DFT results

According to DFT-PBE, AlSi2NbO8 in I-4m2 has a density of 4.231 g/cm³, a mean distance to the nearest neighbour of 1.694 Å, a lattice constant a of 6.295 Å, a lattice constant c of 6.021 Å and a mean distance from the Al site to its 8 nearest neighbours of 2.125 Å.
According to DFT-r2SCAN, MgSnN2 (magnesium tin nitride) in #156 has a density of 5.062 g/cm³, a mean distance to the nearest neighbour of 2.046 Å, a lattice constant a of 3.422 Å, a lattice constant c of 5.532 Å and a mean distance from the Sn site to its first shell of neighbours of 1.995 Å.
At the DFT-PBE level, δ-NiIn in #221 shows a density of 9.179 g/cm³, a mean distance to the nearest neighbour of 2.732 Å, a lattice constant a of 3.154 Å and a mean distance from the Ni site to its 12 nearest neighbours of 2.873 Å. Measurements on it find a = 3.09 Å (β, CsCl type (B2), 50 at.% In).
At the DFT-PBEsol level, MnSb (manganese antimonide) in #194 shows a density of 7.810 g/cm³, a mean distance to the nearest neighbour of 2.676 Å, a lattice constant a of 3.990 Å, a lattice constant c of 5.451 Å and a mean distance from the Sb site to its 6 nearest neighbours of 2.676 Å. In the lab, MnSb (P63/mmc) shows a density of 6.9 g/cm³ (hexagonal, 298 K) and a = 4.12, c = 5.78 Å (NiAs type, composition may deviate from nominal).
At the PBE+D3(BJ) level, W2S3Se in Cm shows a density of 8.364 g/cm³, a mean distance to the nearest neighbour of 2.426 Å, a lattice constant a of 12.39 Å, a lattice constant b of 3.187 Å, a lattice constant c of 5.515 Å and a β of the conventional cell of 98.38 °.
At the DFT-PBE level, Ga5AlN5Sb in Cm shows a density of 5.418 g/cm³, a mean distance to the nearest neighbour of 2.001 Å, a lattice constant a of 11.96 Å, a lattice constant b of 3.273 Å, a lattice constant c of 9.550 Å and a β of the conventional cell of 111.5 °.
According to DFT-PBEsol, LiHfAu2 in Fm-3m (at 2 GPa) has a density of 14.40 g/cm³, a mean distance to the nearest neighbour of 2.789 Å and a mean distance from the Hf site to its 8 nearest neighbours of 2.789 Å.
At the DFT-PBE level, ordered SrTi0.5Zr0.5O3 in #87 shows a density of 5.176 g/cm³, a mean distance to the nearest neighbour of 2.125 Å, a lattice constant a of 5.683 Å, a lattice constant c of 8.152 Å and a mean distance from the Zr site to its 6 nearest neighbours of 2.092 Å.
According to DFT-r2SCAN, LuRu3C in #221 (-1.2% biaxial strain in the (110) plane) has a density of 11.94 g/cm³, a mean distance to the nearest neighbour of 2.205 Å, a shortest distance from Lu to its first shell of neighbours of 2.868 Å, a longest distance from Lu to its first shell of neighbours of 2.928 Å and a strain normal to the (110) plane of 0.865 %.
At the DFT-PBEsol level, Zn2PF in #166 shows a density of 5.133 g/cm³, a mean distance to the nearest neighbour of 2.433 Å, a lattice constant a of 3.650 Å, a lattice constant c of 15.20 Å and a mean distance from the Zn site to its 6 nearest neighbours of 2.461 Å.
At the PBE+D3(BJ) level, Te in Pm-3m shows a density of 6.758 g/cm³, a mean distance to the nearest neighbour of 3.153 Å, a lattice constant a of 3.153 Å and a shortest distance from Te to another atom of 3.153 Å. Experiment gives Te (hcp) a density of 6240 kg/m³.
At the DFT-PBE level, RbLuSeTe in #25 shows a density of 4.332 g/cm³, a mean distance to the nearest neighbour of 2.925 Å, a lattice constant a of 4.504 Å, a lattice constant b of 4.775 Å, a lattice constant c of 8.324 Å and a mean distance from the Rb site to its 4 nearest neighbours of 3.475 Å.
At the DFT (LDA) level, Ta4Ge3C in #215 shows a density of 9.763 g/cm³, a mean distance to the nearest neighbour of 2.201 Å, a lattice constant a of 5.454 Å and a mean distance from the Ta site to its first shell of neighbours of 2.024 Å.
At the DFT-PBEsol level, Cu3Mn3BiSb2 in #156 shows a density of 8.121 g/cm³, a mean distance to the nearest neighbour of 2.586 Å, a lattice constant a of 4.270 Å, a lattice constant c of 10.46 Å and a mean distance from the Bi site to its 4 nearest neighbours of 2.653 Å.
At the DFT-PBE level, WO3 in Pm-3m shows a density of 6.829 g/cm³, a mean distance to the nearest neighbour of 1.917 Å, a lattice constant a of 3.834 Å and a mean distance from the W site to its 6 nearest neighbours of 1.917 Å. In experiments on it, a = 3.772 Å (powder). In experiments on WO3 (P21/c), the density is 7.16 g/cm³ (specific gravity).
At the DFT-PBE level, AgInSTe in C2 (C2 order) shows a density of 5.342 g/cm³, a mean distance to the nearest neighbour of 2.634 Å, a lattice constant a of 8.827 Å, a lattice constant b of 12.17 Å, a lattice constant c of 8.854 Å and a β of the conventional cell of 90.44 °.
At the rev-vdW-DF2 level, InAuO in #28 shows a density of 8.940 g/cm³, a mean distance to the nearest neighbour of 2.110 Å, a lattice constant a of 6.790 Å, a lattice constant b of 4.217 Å, a lattice constant c of 8.506 Å and a mean distance from the Au site to its 2 nearest neighbours of 2.066 Å.
According to DFT-PBEsol, ordered Sn0.5Ge0.5Se2 in #113 has a density of 5.557 g/cm³, a mean distance to the nearest neighbour of 2.558 Å, a lattice constant a of 6.243 Å, a lattice constant c of 7.776 Å and a mean distance from the Se site to its 3 nearest neighbours of 2.631 Å.
According to DFT-PBEsol, MgLu2Ga in #225 has a density of 8.432 g/cm³, a mean distance to the nearest neighbour of 3.051 Å, a lattice constant a of 7.046 Å and a mean distance from the Ga site to its 8 nearest neighbours of 3.051 Å.
According to DFT-PBEsol, Pb3Zr2Se7 in #139 has a density of 6.812 g/cm³, a mean distance to the nearest neighbour of 2.710 Å, a lattice constant a of 5.184 Å, a lattice constant c of 24.61 Å and a mean distance from the Se site to its first shell of neighbours of 2.611 Å.
At the DFT-PBEsol level, ordered Ge0.75Sn0.25 in #115 shows a density of 5.445 g/cm³, a mean distance to the nearest neighbour of 2.526 Å, a lattice constant a of 4.165 Å, a lattice constant c of 5.917 Å and a mean distance from the Sn site to its 4 nearest neighbours of 2.617 Å.
At the DFT-PBEsol level, Fe7IrMnNi5 in #99 (remark: doubtful) shows a density of 10.03 g/cm³, a mean distance to the nearest neighbour of 2.474 Å, a lattice constant a of 2.508 Å, a lattice constant c of 24.52 Å and a mean distance from the Ir site to its 12 nearest neighbours of 2.560 Å.
According to DFT-PBE, GaAl2P3 in #156 has a density of 2.873 g/cm³, a mean distance to the nearest neighbour of 2.381 Å, a lattice constant a of 3.885 Å, a lattice constant c of 19.16 Å and a mean distance from the P site to its 4 nearest neighbours of 2.384 Å.
At the DFT-r2SCAN level, Lu2O3 in R-3c shows a density of 9.628 g/cm³, a mean distance to the nearest neighbour of 2.190 Å, a lattice constant a of 5.652 Å, a lattice constant c of 14.89 Å and a mean distance from the O site to its 4 nearest neighbours of 2.248 Å. As measured, Lu2O3 (cubic, Ia-3) has a density of 9.42 g/cm³ (293 K).
According to DFT-PBEsol, ordered Sr0.5Ca0.5ZrO3 in #225 has a density of 4.852 g/cm³, a mean distance to the nearest neighbour of 2.226 Å, a lattice constant a of 8.223 Å and a mean distance from the Zr site to its 6 nearest neighbours of 2.056 Å.
According to DFT-PBE, VWSi4 in #38 has a density of 7.108 g/cm³, a mean distance to the nearest neighbour of 2.565 Å, a lattice constant a of 4.038 Å, a lattice constant b of 3.235 Å, a lattice constant c of 12.41 Å and a mean distance from the V site to its 10 nearest neighbours of 2.596 Å.
According to DFT-PBEsol, Co2NiSi6 in #63 has a density of 5.056 g/cm³, a mean distance to the nearest neighbour of 2.297 Å, a lattice constant a of 5.326 Å, a lattice constant b of 15.99 Å and a lattice constant c of 5.322 Å.
At the DFT-PBEsol level, ScGaAl4N6 in Cm shows a density of 3.795 g/cm³, a mean distance to the nearest neighbour of 1.908 Å, a lattice constant a of 11.58 Å, a lattice constant b of 3.186 Å, a lattice constant c of 7.485 Å and a β of the conventional cell of 103.6 °.
At the DFT-PBEsol level, ordered CuTe0.5Se0.5 in #156 shows a density of 6.613 g/cm³, a mean distance to the nearest neighbour of 2.455 Å, a lattice constant a of 3.997 Å, a lattice constant c of 18.17 Å and a mean distance from the Te site to its first shell of neighbours of 2.544 Å.
According to DFT-r2SCAN, HfNi3 in #194 has a density of 11.71 g/cm³, a mean distance to the nearest neighbour of 2.534 Å, a lattice constant a of 5.233 Å, a lattice constant c of 8.483 Å and a mean distance from the Ni site to its 12 nearest neighbours of 2.606 Å.
According to DFT-PBEsol, ordered CsI0.5Br0.5 in #225 has a density of 4.622 g/cm³, a mean distance to the nearest neighbour of 3.806 Å, a lattice constant a of 8.790 Å and a mean distance from the I site to its 8 nearest neighbours of 3.806 Å.
According to rev-vdW-DF2, ordered WZrSe3.5Te0.5 in #156 has a density of 7.297 g/cm³, a mean distance to the nearest neighbour of 2.643 Å, a lattice constant a of 3.516 Å, a lattice constant c of 26.16 Å and a mean distance from the Zr site to its 6 nearest neighbours of 2.674 Å.